Simulation summary

With r²SCAN+rVV10, we obtain for AgCs2SbSe4 (Fddd, No. 70) a crystal density of 4.78 g/cm³, an E_compound − E_competing phases of 26 meV/atom and an E_coh of 3.05 eV atom⁻¹.
When Ni2O4Si (Fd-3m) is measured, the volume is 9.30 Å³/atom (296 K, diffraction). With r²SCAN+U+rVV10, we obtain for Ni2O4Si (Fd-3m, No. 227) a volume per atom of 9 Å^3/atom.
Calculations on CoGeSc (P-62m, No. 189) with DFT (r2SCAN) (remark: the magnetic order is undecided) yield a highest magnetic moment on any atom of 1.51 Bohr magnetons, a magnetization of 0.09 T, an absolute value of the spin polarization at EF of 2 % and an energetic preference for ferromagnetism over the lowest-lying alternative ordering of -35 meV per magnetic atom.
Calculations on Ba2NiO3 (Immm, No. 71) with r²SCAN+U yield a net magnetic moment μ of 0.0 μB/atom.
With DFT (r2SCAN), we obtain for CuS2Zn (I-42d, No. 122) a net magnetic moment μ of 0.0 μB/atom.
With DFT (r2SCAN), we obtain for Co4O9Rh2 (P-3c1, No. 165) a bulk modulus B0 of 267 GPa.
With hybrid DFT (HSE06), we obtain for GdAu3O6 (I41/a) a volume per atom of 14 Å^3/atom.
Calculations on YHSe (P-6m2) with G0W0 with the Wannier-Mott model (from r²SCAN) (remark: estimated for the indirect exciton, with the direct one at 3.22 eV, and with the binding by the Wannier-Mott model) yield a theoretical Eg^opt (G0W0+BSE) of 2.72 eV.
With DFT (r2SCAN), we obtain for Sc2Hf5N7 (I4/mmm) an E_f of -2.0 eV atom⁻¹.
With DFT (r2SCAN), we obtain for Rh3SnGe2 (P-62m) an E_f of -0.5 eV atom⁻¹.
With DFT (r2SCAN), we obtain for GeOTm (P-3m1, No. 164) an E_f of -2.4 eV atom⁻¹.
Calculations on Hf2(CN2)N2 (P-3m1) with DFT (r2SCAN) yield a shear modulus of 31 GPa and a modulus of elasticity in tension of 89 GPa.
With r²SCAN+rVV10, we obtain for CaIr3PtSb9Sn3 (R3, No. 146) a crystal density of 9.21 g/cm³ and an E_coh of 4.40 eV atom⁻¹.
With r²SCAN, for the best-conducting or the mean polarisation, we obtain for Bi4Ga4In6O21Sc2 (Cm, No. 8) (wavelength: 633, thickness: 10) a first plasmon energy Ep (best-conducting or mean polarisation) of 1.89 eV and a ħω at interband Im ε = 1 (best-conducting or mean polarization) of 2.09 eV.
With r²SCAN+U, we obtain for BaLa2MnO5 (I4/mcm, No. 140) a volume per atom of 16 Å^3/atom.
Calculations on 2Ha-Se2Ta with DFT (r2SCAN) yield a net magnetic moment μ of 0.0 μB/atom.
With r²SCAN+rVV10, we obtain for BiCs2Sb (P2_12_12_1, No. 19) a theoretical Eg^dir of 0.70 eV.
Calculations on LiCuO2 (I41/amd) with r²SCAN+U, at 300 K with vibrations yield an atomic volume at 300 K with phonon contributions (r2SCAN+U) of 8.53 Å^3/atom.
As measured, As2S3 (phase not stated) has an optical gap of 2.5 eV (single crystal, 298 K, approximate one-photon absorption edge). With hybrid DFT (HSE06), we obtain for As2S3 (P-3m1, No. 164) a theoretical Eg of 1.4 eV.
With r²SCAN+U, we obtain for HfO8PbV2 (P2_1/c, No. 14) an E_f of -2.6 eV atom⁻¹.
With DFT (r2SCAN), we obtain for BaCu2(10-11) (P6/mmm, No. 191) a WF of 2.6 eV.
Calculations on LaY3Rh3PtSbTe3 (R3m) with perturbation theory (r²SCAN) yield an electronic contribution to the dielectric constant as entered in AMSET of 17.0.
Calculations on Pd2PtZnAl2 (Pmc21) with r²SCAN, from the optical spectrum yield an ωp,intra of 7.17 eV.
With hybrid DFT (HSE06), we obtain for BaCdO6Ti2 (Fm-3m, No. 225) a volume per atom of 12 Å^3/atom.